{"formula": "tetragonal Ga3P2Sb", "sg": "I-4m2", "xc": "DFT (PBE)", "bulk elastic modulus [GPa]": 65}
{"formula": "rock-salt PbTe", "xc": "PET-MAD-S 1.6 (machine-learned potential)", "bulk elastic modulus [GPa]": 39, "lab value": "bulk modulus 39.8 GPa"}
{"formula": "rock-salt CrN", "xc": "DFT (PBEsol)", "remark": "not the ground state", "bulk elastic modulus [GPa]": 223, "lab value": "bulk modulus 257 GPa (powder, 300 K, synchrotron X-ray diffraction in a large-volume press)"}
{"formula": "hexagonal SiGe", "sg": "P63/mmc", "xc": "GFN1-xTB (tight binding)", "bulk elastic modulus [GPa]": 105}
{"formula": "Ti3Al3C5", "sg": "P63/mmc", "xc": "SevenNet-0 (machine-learned potential)", "bulk elastic modulus [GPa]": 199}
{"formula": "cristobalite-like BPO4", "xc": "r2SCAN meta-GGA", "bulk elastic modulus [GPa]": 64, "lab value": "bulk modulus 56 GPa (powder, high-pressure X-ray diffraction)"}
{"formula": "Pd", "xc": "DFT (PBEsol)", "remark": "doubtful", "bulk elastic modulus [GPa]": 207, "lab value": "bulk modulus 193 GPa (fcc, 298 K, from elastic constants)"}
{"formula": "tetragonal TiYAl2O6", "sg": "P4/mmm", "xc": "MACE-MPA-0 (machine-learned potential)", "bulk elastic modulus [GPa]": 206}